Q: What does r²SCAN give for Ga substituting for Ge in Ti5Ge3 (space group P-31m) (1 in 18)?
A: The D(E) averaged from about 0.4 eV below to about 0.4 eV above E_F is 0.671 states/eV per atom.

Task: estimate the r²SCAN result for a neutral zirconium-on-chromium antisite defect in C15 ZrCr₂ (space group Fd-3m) (24 atoms per supercell).
Answer: D(E) averaged from about 0.4 eV below to about 0.4 eV above E_F 0.849 states/eV per atom

Task: estimate the r²SCAN result for YAuSi (space group P6₃/mmc).
Answer: cell parameter a 4.251 Å and length of lattice vector c 7.927 Å

Task: estimate the r²SCAN+D3(BJ) result for 3R-tungsten diselenide.
Answer: cell parameter a 3.302 Å, length of lattice vector c 19.61 Å, crystallographic density D_x 9.193 g/cm3, mean nearest-neighbour distance 2.530 Å and mean interatomic distance between selenium and its 3 nearest neighbouring atoms 2.531 Å
In the lab, WSe2 (P63/mmc) shows a density of 9.2 g/cm³.

Q: What does LDA give for Cu₈Si (space group I4/mmm) (remark: doubtful: it includes the strain energy of another functional's geometry)?
A: The heat of formation is -0.04 eV/atom.

Task: estimate the HSE result for a sodium dopant on a lithium site (3-fold site) in Li₂TiTeO₆ (space group R3) (1 of 8 replaced) (remark: doubtful: it includes the strain energy of another functional's geometry).
Answer: substitution energy 1.00 eV

Q: What does HISS give for the (110) surface of NbPt2 (space group Immm) (6.8 Å film) (remark: doubtful: it includes the strain energy of another functional's geometry)?
A: The surface energy γ is 2.04 J/m^2.

Q: What does r²SCAN give for HfTi4Al2C3 (space group R3m)?
A: The cell parameter a is 3.109 Å and the length of lattice vector c is 49.01 Å.

Task: estimate the HSE12s result for a platinum dopant on a copper site in Y₂AuCuSi₂ (space group P-6m2) (1 of 4 replaced).
Answer: D(E) averaged from about 0.4 eV below to about 0.4 eV above E_F 0.238 states/eV per atom

Q: What does GGA-PBEsol give for a neutral vacancy on the cadmium sublattice (next to 4 S) in Pb₃Cd₃S₄Se₂ (space group Cm) (36-atom supercell, elemental reference states)?
A: The defect formation enthalpy ΔH_f is 2.04 eV.

Q: What does r²SCAN give for a neutral O interstitial in NaCd2GaO4 (space group I-42m) (40-atom cell, from the pure elements)?
A: The defect formation enthalpy ΔH_f is 1.30 eV.

Task: estimate the MGGAC result for Ta₄Mn (1 0 1) (space group I4/m) (film thickness 8.6 Å).
Answer: electron work function 3.61 eV

Task: estimate the r²SCAN result for Pd3NiSb8 (space group R-3).
Answer: D(E) averaged from about 0.4 eV below to about 0.4 eV above E_F 0.351 states/eV per atom

Q: What does r²SCAN+rVV10 give for a neutral vacancy on the nitrogen sublattice (site 2 of 3) in AlB₃N₃As (space group Pm) (32 atoms per supercell)?
A: The D(E) averaged from about 0.4 eV below to about 0.4 eV above E_F is 0.091 states/eV per atom.

Q: What does MACE-MPA-0+D3(BJ) (machine-learned potential) give for Sb₂SeTe₂ (space group P-1) (remark: without LO-TO splitting)?
A: The top zone-centre optical mode is 184 cm^-1.
In the lab, Sb2SeTe2 (rhombohedral tetradymite-type, R-3m) shows a highest zone-centre phonon of 168 cm⁻¹ (300 K, polarised micro-Raman).

Task: estimate the r²SCAN result for MgYSc (1 0 0) (space group P4/nmm) (film thickness 6.7 Å).
Answer: electron work function 3.13 eV

Q: What does LDA give for NiAlS₂ (1 1 0) (space group I-42d) (film thickness 5.5 Å)?
A: The D(E) averaged from about 0.2 eV below to about 0.2 eV above E_F is 0.682 states/eV per atom, the spin polarisation of the electronic states near the Fermi level is -68.48 % and the maximum site-projected spin moment is 0.704 Bohr magnetons.

Task: estimate the r²SCAN result for a neutral sulfur-on-tin antisite defect in SnSTe (space group I4₁md) (24 atoms per supercell).
Answer: D(E) averaged from about 0.4 eV below to about 0.4 eV above E_F 0.243 states/eV per atom

Q: What does PET-OMat-S (machine-learned potential) give for a neutral interstitial carbon atom in TiRuO₃ (space group R-3) (40-atom supercell, elemental reference states)?
A: The defect formation enthalpy ΔH_f is 3.88 eV.

Task: estimate the LDA result for ScAgSe₂ (0 1 0) (space group P2₁2₁2₁) (film thickness 9.8 Å).
Answer: electron affinity (EA) 4.81 eV

Q: What does GGA-PBEsol give for NaCaClBr₂ (space group Cmcm)?
A: The directionally averaged hole effective mass (harmonic mean) is 1.274 m_0, the Voigt–Reuss–Hill shear modulus is 8.34 GPa, the polycrystalline Young's modulus (Hill) is 22.32 GPa, the Poisson's ratio ν_H in the Hill approximation is 0.338 and the longitudinal sound velocity v_l (polycrystalline) is 3.277 km s⁻¹.

Q: What does LDA give for AgAl3 (space group P4/nmm)?
A: The calculated band gap E_g is 0.00 eV.

Q: What does r²SCAN give for a tin dopant on a silicon site in Au₄Si (space group C222₁) (1 of 6 replaced)?
A: The substitution energy is 0.43 eV.

Q: What does MACE-MPA-0 (machine-learned potential) give for AlSiP₃ (1 0 0) (space group Pnma) (film thickness 11.7 Å) (remark: doubtful: the cells may differ in a second way, such as a distortion that only some of them made, so their differences needn't come from the stated change)?
A: The surface energy γ is 0.55 J/m^2.

Task: estimate the HSE result for Sr₃Ag₂Zn₂P₄ (space group P-3m1).
Answer: D(E) averaged from about 0.4 eV below to about 0.4 eV above E_F 0.030 states/eV per atom

Task: estimate the mTASK result for Fe₂CoPt₂Ni (1 1 0) (space group P4mm) (film thickness 3.7 Å).
Answer: calculated band gap E_g 0.00 eV

Task: estimate the HSE result for a neutral magnesium-on-zirconium antisite defect (site 2 of 2) in MgZr₃N (space group Pmmm) (30-atom supercell, elemental reference states) (remark: doubtful: it includes the strain energy of another functional's geometry).
Answer: defect formation enthalpy ΔH_f 1.36 eV

Q: What does HISS+SOC give for NaSrAs (1 1 0) (space group F-43m) (film thickness 10.1 Å)?
A: The calculated minimum vertical band gap is 1.806 eV.

Q: What does HSE give for nickel selenide (1 0 0) (space group P4₂/mnm) (film thickness 9.6 Å)?
A: The D(E) averaged from about 0.2 eV below to about 0.2 eV above E_F is 0.685 states/eV per atom.

Q: What does MACE-MPA-0 (machine-learned potential) give for Co substituting for Zn in Ni6Zn2N (space group P4/mmm) (1 in 8)?
A: The substitution energy is 1.02 eV.

Q: What does MS0 give for Sb substituting for Si in high-pressure clinoenstatite (MgSiO3) (space group C2/c) (1 in 12)?
A: The M_tot per cell is 1 Bohr magnetons and the maximum site-projected spin moment is 0.220 Bohr magnetons.

Q: What does GGA-PBEsol give for Si substituting for Al in Fe5Al (space group P4/mmm) (1 in 4)?
A: The cell parameter a is 2.803 Å, the length of lattice vector c is 8.358 Å, the average distance from the dopant site to its 14 nearest neighbors is 2.589 Å and the relative change in volume per atom is -1.186 %.